Crystal, Space group, Case, Method, Remark, Result, experiment
BaZn2GeSi, I4mm, "neutral Ge vacancy, 25-atom cell", HSE, -, density of states within about 0.4 eV of the Fermi level 0.198 states/eV per atom, -
Ca3La4, #139, "(101) slab, 3.7 Å thin film", GGA-PBEsol, "doubtful: the cells may differ in a second way, such as a distortion that only some of them made, so their differences needn't come from the stated change", work function 2.97 eV, -
Ca4PtBiO, I4mm, -, r²SCAN, -, lattice constant a 4.630 Å; lattice constant c 16.05 Å, -
Pd3Au4, Immm, "(010) surface, 5.9 Å film", optB88-vdW, -, density of states within about 0.2 eV of the Fermi level 0.821 states/eV per atom, -
CoPtZn2, Fm-3m, -, LDA+SOC, -, density of states within about 0.2 eV of the Fermi level 0.518 states/eV per atom, -
Sr4IrPd, #15, -, r²SCAN, -, lattice constant a 8.831 Å; lattice constant b 13.46 Å; lattice constant c 6.820 Å; density 5.490 g/cm³; mean distance to the nearest neighbour 3.061 Å; β of the conventional cell 104.4 °, -
Ta4FePt, #124, "(101) slab, 3.9 Å thin film", GGA-PBEsol, -, density of states within about 0.2 eV of the Fermi level 1.134 states/eV per atom, -
Y5Ir4In, #123, "(110) slab, 4.7 Å thin film", r2SCAN+SOC, doubtful: it includes the strain energy of another functional's geometry, surface energy 1.17 J/m², -
K2IrO4, #12, "(001) slab, 5.8 Å thin film", HSE, -, electron affinity 2.71 eV, -
Sc5ZrRu6, #12, "Y_Sc center (site 3 of 3), on 1 of 10 sublattice sites", GGA-PBEsol, -, density of states within about 0.4 eV of the Fermi level 0.797 states/eV per atom, -
NbRhAu, #107, "(110) slab, 7.1 Å thin film", r²SCAN, -, density of states within about 0.2 eV of the Fermi level 0.711 states/eV per atom, -
changchengite (IrBiS), -, -, r²SCAN, -, lattice constant a 6.185 Å, "a = 6.14 Å (single crystal, single-crystal X-ray diffraction)"
Co2PtNi2, -, "(001) film, about 8 Å thick ({110} on the underlying tetragonal axes)", HISS, "doubtful: the run may have ended in a false, metastable or unconverged electronic or spin state", work function 4.17 eV, -
VFe2Pd6, Fmmm, "(001) surface, 11.5 Å film", GGA-PBEsol, doubtful, surface energy 2.03 J/m², -
Ni2BiSbO8, #44, -, GGA-PBEsol, -, net moment 0.15 μB per atom, -
CuHgSI, #33, "(010) slab, 12.5 Å thin film", GAM, -, ionization potential 5.27 eV, -
lithium azide (LiN3), #12, "Mg_Li center, on 1 of 12 sublattice sites", r²SCAN, -, largest spin moment on one atom 0.042 μB, -
B5P2AsSb2, #5, "(100) slab, 3.8 Å thin film", r²SCAN, doubtful, work function 4.73 eV, -
Ta2O5, Pmmn, "As substituting for O (site 1 of 3), 10% As", r2SCAN+D3(BJ)-ATM, "doubtful: the moment doesn't fit the electron count, so bands are partly filled on this k-mesh", net spin moment of the cell 0.796 μB; largest spin moment on one atom 0.403 μB, -
RuZnO4, #13, "(001) slab, 5.0 Å thin film", optPBE-vdW, doubtful: it includes the strain energy of another functional's geometry, surface energy 0.92 J/m², -
FePt2Ni2, #160, -, PET-OMat-S (machine-learned potential), without LO-TO splitting, top optical phonon 272 cm⁻¹, -
Hf2Se3, P21/m, -, PET-MAD-S 1.6 (machine-learned potential), -, energy of formation -1.44 eV per atom, -
Zr5In3, #69, "(110) slab, 7.6 Å thin film", HSE, -, density of states within about 0.2 eV of the Fermi level 0.897 states/eV per atom, -
Fr3KBr3Cl, #38, -, HSE, -, shear modulus (Hill average) 5.40 GPa; Young's modulus (Hill average) 14.01 GPa; energy of mixing from Fr3KBr4 and Fr3KCl4 in the Cmmm structure 5.248 meV/atom; Poisson's ratio (Hill average) 0.296; longitudinal speed of sound in a polycrystal 2.083 km/s; transverse speed of sound in a polycrystal 1.121 km/s, -
Ta5NbC6, #164, "Vac_C⁰ center (site 2 of 3), 48-atom supercell, elemental reference states", HSE, doubtful: it includes the strain energy of another functional's geometry, defect formation energy 0.73 eV, -
TaWSe3Te, #44, -, DFT-LDA, -, density of states within about 0.4 eV of the Fermi level 0.440 states/eV per atom, -
Nb5V, #12, "(010) slab, 6.8 Å thin film", r²SCAN, -, work function 4.69 eV, -
CaMn2NAs, #63, "Vac_N⁰ center, 30-atom supercell, elemental reference states", r²SCAN, -, defect formation energy 3.07 eV, -
Si5C, P-3m1, "B substituting for C, 1 in 6", r²SCAN, -, density of states within about 0.4 eV of the Fermi level 0.086 states/eV per atom, -
CaZnIn5, #123, "Hf_Ca center, on 1 of 4 sublattice sites", optPBE-vdW, -, density of states within about 0.4 eV of the Fermi level 0.416 states/eV per atom, -
Na5WNO4, #36, -, DSH, -, computed widest gap near the Fermi level 6.404 eV; computed gap between filled and empty levels 6.404 eV, -
anti-CdI2-type dititanium monoxide, -, "H_O center, on 1 of 9 sublattice sites", r2SCAN+D3(BJ), -, density of states within about 0.4 eV of the Fermi level 0.455 states/eV per atom, -